DFT results

[r2SCAN] InGaN2 (Pna21): calculated density = 6.600 g/cc, average nearest-neighbour interatomic distance = 2.001 Å, unit-cell parameter a = 5.812 Å, cell length b = 6.750 Å, c lattice constant = 5.453 Å, minimum nearest-neighbour distance for Ga = 1.946 Å
[r2SCAN] orthorhombic ZrHfO₄ (P2₁2₁2, orthorhombic): calculated density = 7.509 g/cc, average nearest-neighbour interatomic distance = 2.039 Å, unit-cell parameter a = 4.933 Å, cell length b = 5.223 Å, c lattice constant = 5.728 Å, mean distance between the hafnium site and the 6 closest atoms = 2.088 Å
[rev-vdW-DF2] rock-salt lead telluride (Fm-3m, cubic): calculated density = 8.036 g/cc, average nearest-neighbour interatomic distance = 3.258 Å, unit-cell parameter a = 6.516 Å, mean distance between the tellurium site and the 6 closest atoms = 3.258 Å; vs measured: density 8.16 g/cm³ (300 K), a = 6.46 Å (single crystal, 300 K)
[PBEsol] tetragonal Hf₂ZrSiO₈ (I-4m2, tetragonal): calculated density = 6.957 g/cc, average nearest-neighbour interatomic distance = 1.842 Å, unit-cell parameter a = 6.723 Å, c lattice constant = 6.382 Å, mean distance between the zirconium site and the 4 closest atoms = 1.916 Å
[PBEsol] tetragonal Cu₂PF (P-4m2, tetragonal): calculated density = 5.471 g/cc, average nearest-neighbour interatomic distance = 2.165 Å, unit-cell parameter a = 2.852 Å, c lattice constant = 6.608 Å, mean distance between the phosphorus site and the 4 closest atoms = 2.218 Å
[PBEsol] TiMo (Cmmm): calculated density = 7.755 g/cc, average nearest-neighbour interatomic distance = 2.640 Å, unit-cell parameter a = 3.132 Å, cell length b = 4.627 Å, c lattice constant = 4.249 Å, mean distance between the titanium site and the 8 closest atoms = 2.717 Å
[PBEsol] monoclinic Y₂AlVO₇ (Cm, monoclinic): calculated density = 3.994 g/cc, average nearest-neighbour interatomic distance = 1.821 Å, unit-cell parameter a = 6.823 Å, cell length b = 9.171 Å, c lattice constant = 4.994 Å, β (conventional cell) = 101.9 °
[PBE] orthorhombic Cu₃Cl₂Br (Immm, orthorhombic): calculated density = 5.279 g/cc, average nearest-neighbour interatomic distance = 2.551 Å, unit-cell parameter a = 3.697 Å, cell length b = 5.269 Å, c lattice constant = 11.03 Å, mean distance between the copper site and the 6 closest atoms = 2.617 Å
[r2SCAN] Al (Fm-3m): calculated density = 2.836 g/cc, average nearest-neighbour interatomic distance = 2.817 Å, unit-cell parameter a = 3.983 Å, mean distance between the aluminum site and the 12 closest atoms = 2.817 Å; vs measured: density 2.7 g/cm³ (cast), a = 4.049 Å (fcc)
[r2SCAN] monoclinic AgCu₂Ge (Pm, monoclinic): calculated density = 8.979 g/cc, average nearest-neighbour interatomic distance = 2.567 Å, unit-cell parameter a = 4.673 Å, cell length b = 4.254 Å, c lattice constant = 5.725 Å, β (conventional cell) = 91.60 °
[PBE] cubic vanadium monoboride (VB) (Fm-3m, cubic): calculated density = 5.230 g/cc, average nearest-neighbour interatomic distance = 2.140 Å, unit-cell parameter a = 4.281 Å, mean distance between the boron site and the 6 closest atoms = 2.140 Å; vs measured: VB (orthorhombic, Cmcm): density 5.6 g/cm³ (theoretical density)
[PBE] monoclinic Sr₂LaTaP₄ (C2/m, monoclinic): calculated density = 5.242 g/cc, average nearest-neighbour interatomic distance = 2.746 Å, unit-cell parameter a = 14.06 Å, cell length b = 4.005 Å, c lattice constant = 7.082 Å, β (conventional cell) = 100.5 °
[PBEsol] monoclinic Ti₃PtSi₄ (Pm, monoclinic): calculated density = 6.468 g/cc, average nearest-neighbour interatomic distance = 2.463 Å, unit-cell parameter a = 4.924 Å, cell length b = 3.716 Å, c lattice constant = 6.330 Å, β (conventional cell) = 91.65 °
[PBE] PbSi5C3Ge3 (P3m1): calculated density = 4.801 g/cc, average nearest-neighbour interatomic distance = 2.089 Å, unit-cell parameter a = 3.642 Å, c lattice constant = 18.11 Å, mean distance between the lead site and the 3 closest atoms = 2.281 Å
[r2SCAN] tetragonal SrPbZr₂O₆ (P4/mmm, tetragonal): calculated density = 6.645 g/cc, average nearest-neighbour interatomic distance = 2.244 Å, unit-cell parameter a = 4.152 Å, c lattice constant = 8.309 Å, mean distance between the zirconium site and the 6 closest atoms = 2.077 Å
[PBE] rhombohedral octalithium stannate (Li₈SnO₆) (R-3, rhombohedral): calculated density = 3.319 g/cc, average nearest-neighbour interatomic distance = 1.939 Å, unit-cell parameter a = 5.508 Å, c lattice constant = 15.44 Å, mean distance between the tin site and the 6 closest atoms = 2.124 Å; vs measured: a = 5.461, c = 15.278 Å (neutron diffraction)
[LDA] Sc2CdS4 (Fd-3m): calculated density = 3.707 g/cc, average nearest-neighbour interatomic distance = 2.494 Å, unit-cell parameter a = 10.58 Å, mean distance between the scandium site and the 6 closest atoms = 2.544 Å; vs measured: a = 10.726 Å (experimental value from ICSD)
[PBEsol] tetragonal Li₂CoNiO₄ (I-4m2, tetragonal): calculated density = 5.092 g/cc, average nearest-neighbour interatomic distance = 1.904 Å, unit-cell parameter a = 3.904 Å, c lattice constant = 8.367 Å, minimum nearest-neighbour distance for Ni = 1.882 Å
[r2SCAN] hexagonal platinum monogermanide (PtGe) (P6₃/mmc, hexagonal): calculated density = 12.97 g/cc, average nearest-neighbour interatomic distance = 2.591 Å, unit-cell parameter a = 3.835 Å, c lattice constant = 5.382 Å, mean distance between the germanium site and the 6 closest atoms = 2.591 Å
[r2SCAN] tetragonal SrSbP (P4/nmm, tetragonal): calculated density = 4.578 g/cc, average nearest-neighbour interatomic distance = 2.657 Å, unit-cell parameter a = 4.446 Å, c lattice constant = 8.823 Å, average distance from the Sb site to the atoms in its nearest-neighbour shell = 2.465 Å
[PBEsol] ZnIn2Se4 (Fd-3m): calculated density = 5.919 g/cc, average nearest-neighbour interatomic distance = 2.556 Å, unit-cell parameter a = 11.11 Å, mean distance between the selenium site and the 4 closest atoms = 2.670 Å; vs measured: ZnIn2Se4 (defect chalcopyrite, I-4): density 5.44 g/cm³
[r2SCAN+D3(BJ)] monoclinic W₃NbSe₃Te₅ (Pm, monoclinic): calculated density = 8.731 g/cc, average nearest-neighbour interatomic distance = 2.639 Å, unit-cell parameter a = 6.271 Å, cell length b = 3.410 Å, c lattice constant = 13.55 Å, β (conventional cell) = 94.43 °
[PBEsol] monoclinic GeTi₂O₆ (C2, monoclinic): calculated density = 2.851 g/cc, average nearest-neighbour interatomic distance = 1.771 Å, unit-cell parameter a = 9.254 Å, cell length b = 5.595 Å, c lattice constant = 5.952 Å, β (conventional cell) = 92.34 °
[PBEsol] tetragonal In₅P₃Bi₂ (I-4m2, tetragonal): calculated density = 6.025 g/cc, average nearest-neighbour interatomic distance = 2.644 Å, unit-cell parameter a = 4.377 Å, c lattice constant = 31.22 Å, mean distance between the bismuth site and the 4 closest atoms = 2.841 Å